Calculated properties

Within B1WC, rhombohedral SrMg2As2O8 (R-3, No. 148) is found to have a calculated lowest direct bandgap of 5.306 eV.

Within HSE06, monoclinic Ga6As3P2Sb (Cm, No. 8) (under uniaxial strain of +3% in the [001] direction) is found to have a calculated lowest direct bandgap of 0.849 eV and a median photon energy hν for optical transitions of 3.827 eV.

AsFCl2 (Cm) (at 2 GPa) was studied in HSE06+BSE, where its binding energy Eb of the lowest-energy direct exciton equals 0.503 eV, its lowest optically allowed excitonic transition energy equals 3.785 eV and its refractive index n at 589 nm with electron-hole interaction equals 2.203.

Within HISS, hexagonal potassium hexafluorouranate(IV) (P-62m, No. 189) is found to have a volume per atom of 15.5 Å³/atom. Experimentally, it has a volume of 15.49 Å³/atom (diffraction).